Calculations on alpha-hafnium molybdate with r2SCAN meta-GGA yield a volume of 16.1 Å³ per atom.
Calculations on LaAlGe$_{3}$O$_{9}$ (R$\bar{3}$, No. 148) with r2SCAN meta-GGA yield a volume of 11.3 Å³ per atom.
Calculations on Cu$_{4}$CoIn$_{3}$Te$_{8}$ (P$\bar{4}$, No. 81) with revTPSS yield a volume of 28.6 Å³ per atom.
With r²SCAN+rVV10, we obtain for Ge15P8Te4 (Pm-3n) a volume of 20.5 Å³ per atom.
With optB86b-vdW, we obtain for Nb$_{3}$Se$_{2}$ (I4/mmm, No. 139) a volume of 19.5 Å³ per atom.
Calculations on (H$_{3}$O)SbTe$_{3}$O$_{12}$ (R3m, No. 160) with r2SCAN meta-GGA yield a volume of 12.8 Å³ per atom.
Calculations on GdY$_{17}$Ga$_{6}$O$_{36}$ (Cm, No. 8) with r2SCAN meta-GGA yield a volume of 13.3 Å³ per atom.
Calculations on LuFe$_{2}$SiC (Cmcm, No. 63) with r2SCAN meta-GGA yield a volume of 13.0 Å³ per atom.
With r2SCAN meta-GGA, we obtain for CeCuSb (P6$_{3}$/mmc, No. 194) a volume of 24.1 Å³ per atom.
Calculations on Pb$_{3}$Se$_{2}$S (Pnma, No. 62) with r²SCAN+rVV10 yield a volume of 28.0 Å³ per atom.
With DFT (PBEsol), we obtain for α-bismuth sesquioxide a volume of 16.3 Å³ per atom. Measurements on it find a volume of 16.47 Å³/atom (diffraction).
Calculations on SrLaMgSbO6 (Pc) with r2SCAN meta-GGA yield a volume of 12.7 Å³ per atom.
With r²SCAN+U, we obtain for Tl$_{2}$Cr$_{3}$O$_{12}$ (Pbcn, No. 60) a volume of 14.6 Å³ per atom. Measurements on it find a volume of 14.35 Å³/atom (293 K, diffraction).
With r2SCAN meta-GGA, we obtain for YCo3B2 (P6/mmm) a volume of 10.8 Å³ per atom. In the lab, it shows a volume of 11.01 Å³/atom (diffraction).
Calculations on MgHfAs$_{2}$ (R$\bar{3}$m, No. 166) with DFT (PBEsol) yield a volume of 20.1 Å³ per atom.
Calculations on TiGeO$_{3}$ (R$\bar{3}$, No. 148) with r2SCAN meta-GGA yield a volume of 14.5 Å³ per atom.
Calculations on Hg$_{2}$OCl$_{2}$ (P2$_{1}$/c, No. 14) with r²SCAN+D4 yield a volume of 22.3 Å³ per atom.
With r2SCAN meta-GGA, we obtain for Y$_{4}$SbTe$_{4}$ (I4/m, No. 87) a volume of 32.5 Å³ per atom.
Calculations on ZnIn$_{6}$Al$_{2}$GeN$_{10}$ (P1, No. 1) with r2SCAN meta-GGA yield a volume of 13.6 Å³ per atom.
Calculations on NaCa$_{14}$B$_{5}$N$_{15}$ (P4, No. 75) with r2SCAN meta-GGA yield a volume of 14.5 Å³ per atom.
With r²SCAN+U, we obtain for Cu$_{5}$V$_{12}$O$_{30}$ (P$\bar{1}$, No. 2) a volume of 11.7 Å³ per atom.
Calculations on Sc2Te3 (P-31c) with r²SCAN+rVV10 yield a volume of 29.9 Å³ per atom. As measured, Sc2Te3 (Fddd) has a volume of 29.41 Å³/atom (298 K, diffraction).
Calculations on LuBiMg2O6 (R3) with r2SCAN meta-GGA yield a volume of 12.0 Å³ per atom.
Calculations on W$_{6}$Mo$_{3}$Se$_{26}$S$_{16}$ (P3, No. 143) with HSE06+D3 yield a volume of 23.8 Å³ per atom.
Calculations on Cu$_{8}$Sn (I4/mmm, No. 139) with r2SCAN meta-GGA yield a volume of 12.6 Å³ per atom.
With r2SCAN meta-GGA, we obtain for Cs$_{2}$K$_{2}$ZnAl$_{3}$Si$_{4}$ (Cmm2, No. 35) a volume of 28.4 Å³ per atom.
Calculations on SrLa2IrO6 (P21/c) with r2SCAN meta-GGA yield a volume of 14.6 Å³ per atom.
With r2SCAN meta-GGA, we obtain for DyPt3Si2 (C2/m) a volume of 16.7 Å³ per atom.
Calculations on CsGa(SeO4)2 (C2/m) with r²SCAN+rVV10 yield a volume of 15.7 Å³ per atom.
With r²SCAN+D4, we obtain for trigonal platinum dibismuthide (P31m, No. 157) a volume of 26.2 Å³ per atom. Experimentally, PtBi2 (Pa-3) has a volume of 25.08 Å³/atom (diffraction).
With r²SCAN+rVV10, we obtain for Bi3Mg2Br4 (P3) a volume of 31.7 Å³ per atom.
With r²SCAN+rVV10, we obtain for Gd$_{4}$IrTe$_{3}$ (R$\bar{3}$m, No. 166) a volume of 28.5 Å³ per atom.